At the PET-MAD-S 1.6 (machine-learned potential) level, Ga2TiCd in No. 123 shows an energy of formation of -0.24 eV/atom. According to rVV10, C5H4F2OS2 in No. 15 (remark: doubtful) has a mean electron mass of 2.09 m_e. At the r²SCAN level, Ga2NiCo4Ru in No. 166 (lattice parameters set to RuCo4NiAl2 values) shows a calculated band gap of 0.00 eV. At the HSE level, AlNaSe2 in No. 122 shows a calculated smallest direct gap of 3.698 eV and a hole mass (harmonic mean over directions) of 0.618 m_e. At the DFT-LDA level, Ta3V5 in No. 123 shows a density of states within about 0.2 eV of the Fermi level of 1.620 states/eV per atom. At the SevenNet-0+D3(BJ) (machine-learned potential) level, NpF3 in No. 176 shows a bulk modulus of 56 GPa. At the HSE level, Hg4MgSeTe4 in No. 44 shows a calculated smallest direct gap of 0.405 eV. According to r²SCAN, NbGaO4 in No. 30 has a volume of 10.7 Å³/atom. In experiments on NbGaO4 (C2), the volume is 12.59 Å³/atom (diffraction).